DFT results

HSE06, on the structure from r2SCAN+U+rVV10, of the electrons alone, at long wavelengths gives R-phase BiFeO3 a n_max − n_min of 0.127 and a refractive index of 2.536. Measurements on it find a size of the birefringence of 0.34 (at 550 nm, optically negative, 297 K, retardation measured on an oblique cut). Measurements on BiFeO3 (R3c) find a refractive index of 2.6 (film, at 635 nm, transmission).
r2SCAN+U, of the electrons alone, at long wavelengths gives CaV2O6 (C2/m) a n_max − n_min of 0.234 and a refractive index of 1.931.
r2SCAN, of the electrons alone, at long wavelengths predicts that NaBa4Y2B8O18IBr2 (P42nm) has a n_max − n_min of 0.009 and a refractive index of 1.752.
HSE06+D3, of the electrons alone, at long wavelengths predicts that Sb1 Sc1 (F-43m) has a n_max − n_min of 0.000 and a refractive index of 2.798.
r2SCANh, of the electrons alone, at long wavelengths gives Ba1 O6 Sn1 Ti2 (R3m) a n_max − n_min of 0.232 and a refractive index of 2.378.
r2SCAN, of the electrons alone, at long wavelengths predicts that La4Ti3O12 (R-3) has a n_max − n_min of 0.152 and a refractive index of 2.345.
PBE0, of the electrons alone, at long wavelengths gives O7 Sr2 Ta2 (Fd-3m) a n_max − n_min of 0.000 and a refractive index of 2.046.
r2SCAN, of the electrons alone, at long wavelengths predicts that Li2 S3 Zr1 (C2/m) has a n_max − n_min of 0.320 and a refractive index of 2.546.
r2SCANh, of the electrons alone, at long wavelengths gives Cd1 Ga1 Ge1 In1 N4 (Pc) a n_max − n_min of 0.038 and a refractive index of 2.421.
HSE06, of the electrons alone, at long wavelengths gives N-Nb2O5 a n_max − n_min of 0.098 and a refractive index of 2.115. Measurements on Nb2O5 (B, C2/c) find a refractive index of 2.64 (at 632.8 nm).
r2SCAN, of the electrons alone, at long wavelengths gives Bi2 Ge3 Te6 (R-3m) a n_max − n_min of 1.226 and a refractive index of 6.255.
PBEsol+U, of the electrons alone, at long wavelengths predicts that Pb2FeNbO6 (R3) has a n_max − n_min of 0.097 and a refractive index of 2.789.
r2SCANh, of the electrons alone, at long wavelengths predicts that ordered In0.4Al0.6As (Cmc2_1) has a n_max − n_min of 0.049 and a refractive index of 2.979.
r2SCANh, of the electrons alone, at long wavelengths predicts that lambda-Ta2O5 (Pbam) has a n_max − n_min of 0.303 and a refractive index of 2.236. Experiment gives Ta2O5 (phase not stated) a refractive index of 2.28 (at 400 nm).
HSE06, of the electrons alone, at long wavelengths gives Ca1 O12 Ta2 Ti2 Zn2 (R-3) a n_max − n_min of 0.269 and a refractive index of 2.039.
r2SCAN, of the electrons alone, at long wavelengths predicts that ordered Sr0.75Ca0.25O (Pm-3m) has a n_max − n_min of 0.000 and a refractive index of 1.878.